compound & symmetry & case & measured & functional & remark & result \\
\hline
ferrous chloride & C2/m & -3% biaxial strain in the (001) plane & unstrained FeCl2 (hexagonal, R-3m): ordered moment 4.4 μB (for Fe, neutron diffraction) & GGA-PBEsol & not the ground state & largest atomic spin magnetic moment 3.331 μ_B \\
chromium nitride & I4/mmm & +1.2% biaxial strain in the (001) plane & unstrained CrN (phase not stated): ordered moment 2.4 μB (for Cr, 77 K) & PW91 & - & largest atomic spin magnetic moment 2.031 μ_B \\
Ba1 Co4 Ge4 In2 & I$\bar{4}$2m & - & - & GGA-PBE & - & largest atomic spin magnetic moment 0.000 μ_B \\
Al1 Te8 V4 & F$\bar{4}$3m & on the lattice of Nb4AlTe8 & - & GGA-PBE & - & largest atomic spin magnetic moment 1.712 μ_B \\
Ga2 Mn1 O5 & Cmcm & - & - & r²SCAN & - & largest atomic spin magnetic moment 2.900 μ_B \\
Na2VAlO4 & C2/m & spins ferromagnetic & - & r²SCAN & - & largest atomic spin magnetic moment 1.535 μ_B \\
CdCl2-type cobalt chloride & - & -0.8% uniaxial strain along [11-20] & unstrained CoCl2 (rhombohedral, R-3m): ordered moment 3.1 μB (for Co, neutron diffraction) & LDA (VWN) & - & largest atomic spin magnetic moment 2.483 μ_B \\
Ag2MnSnS4 & I-42m & +1% biaxial strain in the (001) plane & - & GGA-PBEsol & - & largest atomic spin magnetic moment 4.096 μ_B; strain energy E$_{s}$ 0.636 meV/atom; average in-plane stress (tensile positive) 0.487 GPa \\
As2 Eu1 In2 & P6$_{3}$/mmc & +2% uniaxial strain along [1-100] & - & r²SCAN & - & largest atomic spin magnetic moment 6.835 μ_B \\
Fe4 Mg1 Ni1 O8 & R3m & - & - & LAK & not the ground state & largest atomic spin magnetic moment 4.181 μ_B \\
Na2MgMnF7 & Imma & - & - & r²SCAN & - & largest atomic spin magnetic moment 3.730 μ_B \\
Ca4 Mn6 O16 W1 & Fmm2 & - & - & PBE+U & - & largest atomic spin magnetic moment 3.720 μ_B \\
Ba4 O8 Ru1 V1 & P4/mmm & - & - & PBE+U & - & largest atomic spin magnetic moment 0.980 μ_B \\
MnSbPO5 & C2/m & - & - & PBE+U & - & largest atomic spin magnetic moment 4.670 μ_B \\
Mn2SSe & C222 & +2.25% shear strain between [001] and [100] & - & TPSS & - & largest atomic spin magnetic moment 4.095 μ_B \\
CrFeO3 & R-3 & - & - & RPBE & - & largest atomic spin magnetic moment 3.869 μ_B \\
ordered W$_{1.2}$Mo$_{0.8}$Ni & P4$_{2}$/mnm & - & - & GGA-PBE & - & largest atomic spin magnetic moment 0.000 μ_B \\
F4 Fe1 K1 Na1 & I4mm & at 3 GPa & - & PBE0 & - & largest atomic spin magnetic moment 3.385 μ_B \\
Br4 Ni1 Sn1 & - & ultrathin sheet & - & GGA-PBE & - & largest atomic spin magnetic moment 1.411 μ_B \\
Fe3 O6 Te1 & R3 & +1.5% uniaxial strain along [0001] & - & PBE+U & - & largest atomic spin magnetic moment 4.109 μ_B \\
F7 K3 Mn1 & P4/mbm & - & - & r²SCAN & - & largest atomic spin magnetic moment 2.810 μ_B \\
LiCr3Al8O17 & Cm & - & - & PBE+U & - & largest atomic spin magnetic moment 2.900 μ_B \\
Mg1 Mn1 Te2 & P$\bar{4}$m2 & - & - & HSE & - & largest atomic spin magnetic moment 4.471 μ_B \\
Cr1 O6 Sr2 Te1 & P$\bar{1}$ & - & - & r²SCAN & - & largest atomic spin magnetic moment 3.510 μ_B \\
α-NaVO$_{2}$ & - & +3% biaxial strain in the (001) plane & unstrained NaVO2 (C2/m): ordered moment 0.98 μB (powder, for V) & GGA-PBE & not the ground state & largest atomic spin magnetic moment 1.532 μ_B \\
sodium manganese trifluoride & Pm$\bar{3}$m & - & - & LDA & not the ground state & largest atomic spin magnetic moment 4.883 μ_B \\
CaFeSi2O6 & C2/c & -2.25% uniaxial strain along [001] & - & WC & - & largest atomic spin magnetic moment 3.404 μ_B \\
Hg6 Ni2 Zn5 & I$\bar{4}$3m & - & - & GGA-PBE & - & largest atomic spin magnetic moment 0.000 μ_B \\
Ag1 Bi1 Eu1 & P6$_{3}$/mmc & +2% biaxial strain in the (0001) plane & - & GGA-PBEsol & - & largest atomic spin magnetic moment 6.597 μ_B; strain energy E$_{s}$ 7.482 meV/atom; average in-plane stress (tensile positive) 2.203 GPa \\
Ge1 Hg3 Ni2 & Fd$\bar{3}$m & - & - & GGA-PBE & - & largest atomic spin magnetic moment 0.000 μ_B \\
P12 V2 Zr1 & C2/c & - & - & GGA-PBE & - & largest atomic spin magnetic moment 1.110 μ_B \\
Al1 Co2 Ir1 & P4/mmm & - & - & GGA-PBEsol & doubtful & largest atomic spin magnetic moment 0.340 μ_B \\